First-principles data

Calculations on Li2VNbO6 in R3 with GGA-PBE yield a volume of 10.4 Å³ per atom. With MACE-MPA-0 (machine-learned potential), we obtain for Li2Zn2AlSb in R3m a volume of 19.2 Å³ per atom. Calculations on Ti2S3Se in P3m1 (+1.5% biaxial strain in the (0001) plane) with rev-vdW-DF2 yield a volume of 19.8 Å³ per atom. Calculations on Y4Bi3Sb in Pm-3m with optB88-vdW yield a volume of 30.9 Å³ per atom. With vdW-DF-cx, we obtain for Sc2GeSnO7 in Cm a volume of 13.4 Å³ per atom. With PET-OMat-S+D3(BJ) (machine-learned potential), we obtain for InGaAlSb3 in P3m1 (-2.4% biaxial strain in the (0001) plane) a volume of 29.9 Å³ per atom. Calculations on TaNb3Se6 in Pm (+1% biaxial strain in the (001) plane) with GGA-PBEsol yield a volume of 19.7 Å³ per atom. Calculations on ScAl2N3 in P3m1 (-1% biaxial strain in the (0001) plane) with AM05 yield a volume of 11.6 Å³ per atom. Experiment gives WO3 (P4/nmm) a volume of 13.83 Å³/atom (diffraction). With r²SCAN, we obtain for WO3 in P4/nmm a volume of 14.0 Å³ per atom. Calculations on LuBiTi2O6 in P4/mmm with LDA yield a volume of 11.4 Å³ per atom. With optB86b-vdW, we obtain for TiMoCo6 in P-6m2 a volume of 11.2 Å³ per atom. With PET-OMAD-S (machine-learned potential), we obtain for CdZnSSe in P3m1 (-2% biaxial strain in the (0001) plane) a volume of 22.9 Å³ per atom.